Calculated properties

crystal  symmetry  case  expt.  functional  remark  result
AlB2-type tantalum diboride  P6/mmm  -  shear modulus = 228 GPa (powder), Young's modulus = 478 GPa (ceramic, 298 K, extrapolated to zero porosity)  revPBE  -  modulus of elasticity in shear (isotropic) 190 GPa; isotropic modulus of elasticity E 469 GPa; ν (polycrystalline) 0.236; C11 580 GPa; C12 140 GPa; C13 202 GPa
CsGeB3O7  Pna21  -  a = 9.542, b = 9.823, c = 7.009 Å (293 K, diffraction, on the paper's own axes)  HSE06  -  unit-cell edge length a 9.616 angstrom; unit-cell parameter b 10.111 angstrom; lattice parameter c 7.034 angstrom
Ru2MnGe  Fm-3m  -  -  r2SCAN+rVV10  -  E_f -0.37 eV atom⁻¹
211 MAX phase AlTa2C  -  -  -  r2SCAN  -  cohesive energy 7.34 eV atom⁻¹
tetragonal gadolinium dicarbide  -  -  formation enthalpy = -25 kcal/mol (298 K)  PBE+D3  -  E_f -0.21 eV atom⁻¹
lanthanum tritelluride (LaTe3)  Cmcm  -  -  r2SCAN  -  E_f -1.24 eV atom⁻¹
brucite MDH  -  -  bulk modulus = 39.6 GPa (brucite (CdI2-type, trigonal), 300 K, synchrotron powder X-ray diffraction under pressure)  vdW-DF3-opt2, Reuss's bound, as under hydrostatic pressure  -  incompressibility 48 GPa
potassium fluoride (KF)  Fm-3m  -  static permittivity = 5.46  PBEsol  -  low-frequency dielectric constant 6.2
CoBaF4  Cmc21  -  -  PBE+U  in its own antiferromagnetic order  net magnetic moment μ 0.00 μB per atom
orthorhombic europic fluoride  -  -  -  B3LYP  -  net magnetic moment μ 1.50 μB per atom
Sn2Ir  Fm-3m  -  a = 6.338 Å (fluorite type)  r2SCAN  -  unit-cell edge length a 6.368 angstrom
inverse spinel cobalt gallate  Imma  -  -  PBE  -  volume 10.6 Å³ per atom
magnesite (magnesium carbonate)  -  -  -  r2SCAN+rVV10  -  computed minimum vertical gap between the valence and conduction bands 6.38 eV
ilmenite nickel titanium trioxide  R-3  -  -  BLYP  -  optical dielectric constant 7.95
orthorhombic YFO  -  -  -  HSE06+D3  without LO-TO splitting  highest-frequency Γ mode without LO–TO splitting 686 cm^-1
wurtz-stannite GaCd2AgS4  -  -  volume = 23.30 Å³/atom (293 K, diffraction)  vdW-DF3-opt2  -  volume 23.4 Å³ per atom
L21 GaTiNi2  -  -  a = 5.88 Å (diffraction)  rVV10  -  unit-cell edge length a 5.918 angstrom
CsTa3O6(SeO3)2  P-3m1  -  a = 5.515, c = 10.571 Å (293 K, diffraction)  SCAN  -  unit-cell edge length a 5.536 angstrom; lattice parameter c 10.672 angstrom
aluminium nitride (AlN)  -  -  AlN (F-43m): highest zone-centre phonon = 646 cm⁻¹ (film, infrared spectroscopic ellipsometry)  r2SCAN, harmonic  without LO-TO splitting  highest-frequency Γ mode without LO–TO splitting 740 cm^-1
RbPSe6  Pca21  on the r2SCAN+rVV10 structure  -  DD-r2SCANH with spin-orbit coupling  -  computed bandgap 2.89 eV
Bi7O5F11  C2  -  volume = 14.85 Å³/atom (293 K, diffraction)  vdW-DF-cx  -  volume 14.8 Å³ per atom
antifluorite Na2S  Fm-3m  -  formation enthalpy = -365 kJ/mol, or -1.26 eV/atom (298 K, thermochemical tables)  r2SCAN+D3  -  E_f -1.31 eV atom⁻¹
hcp Ru  P63/mmc  -  a = 2.706, c = 4.282 Å (hcp)  OFR2  -  unit-cell edge length a 2.696 angstrom; lattice parameter c 4.251 angstrom
IrGe  Pnma  -  a = 5.611, b = 3.49, c = 6.281 Å (diffraction, on the paper's own axes)  MS2  -  unit-cell edge length a 5.540 angstrom; unit-cell parameter b 3.533 angstrom; lattice parameter c 6.230 angstrom
orthorhombic dinickel silicide  -  -  -  PBE+D3  -  C33 357 GPa; C44 63.8 GPa; C66 76.0 GPa
C15 Bi2Rb  -  -  Debye temperature = 127 K (single crystal, calorimetric, low-temperature specific heat)  BEEF-vdW  -  longitudinal sound velocity 2.33 km s⁻¹; transverse sound velocity v_t 1.12 km s⁻¹; Debye temp. 110 K
W2BiEuO9  Pnma  -  volume = 13.99 Å³/atom (293 K, diffraction)  r2SCAN0  -  volume 13.9 Å³ per atom
santarosaite (copper(II) metaborate)  -  on the r2SCAN+D3 structure  refractive index = 1.75 (at 589 nm), size of the birefringence = 0.0031 (at 800 nm, 293 K, static birefringence at the 1.55 eV probe energy)  HSE06  on the structure from r²SCAN+D3, of the electrons alone, at long wavelengths  refractive index n 1.77; birefringence δ 0.0236
InCsTe2  C2/c  -  -  LDA  it relaxed far from the starting structure  unit-cell edge length a 12.178 angstrom; unit-cell parameter b 12.171 angstrom; lattice parameter c 17.700 angstrom; β 102.40 degrees
jalpaite (CuAg3S2)  -  on the r2SCAN structure  optical gap = 1.05 eV (jalpaite, I41/amd, optical reflectance)  G₀W₀@r2SCAN  -  computed minimum vertical gap between the valence and conduction bands 0.96 eV
o-Ni4B3  -  -  volume = 8.36 Å³/atom (diffraction)  BLYP  -  volume 8.8 Å³ per atom
SnCaSiO5  C2/c  -  -  RPBE  -  optical dielectric constant 3.45